Computed values

trigonal Cd2SeTe (space group No. 156); MS2; energy relative to the R3m phase 1.59 meV per atom
rhombohedral In3Al2As4Bi (space group No. 160); MACE-MPA-0 (machine-learned potential); mean atomic volume 29 Å3/atom
cubic Ga3AlN4 (space group No. 215), +2% equibiaxial strain in (001); DFT (PBEsol) (remark: without LO-TO splitting); maximum zone-center phonon frequency (no LO-TO splitting) 680 cm-1
cubic KNaO (space group No. 216); DFT (PBE); calculated band gap 1.7 eV
orthorhombic WMo3S8 (space group No. 44); PET-OMat-S+D3(BJ) (machine-learned potential); isotropic shear modulus μ (Hill approximation) 36.79 GPa; E_VRH 91.63 GPa; ν_VRH 0.245
B2 nickel monosilicide (space group No. 221); MACE-MPA-0 (machine-learned potential); mean atomic volume 11 Å3/atom; vs experiment: NiSi (Pnma): volume = 12.15 Å³/atom (diffraction)
α-GeTe (space group R3m), -0.8% biaxial strain in the (11-20) plane; DFT (PBEsol); mean atomic volume 26 Å3/atom; vs experiment: unstrained GeTe (Fm-3m): volume = 27.27 Å³/atom (diffraction)
TlCl (space group Cmcm), +0.5% biaxial strain in the (100) plane; GLLB-SC; calculated band gap 4.0 eV; vs experiment: unstrained TlCl (Pm-3m): band gap = 3.2 eV (single crystal, luminescence excitation spectra)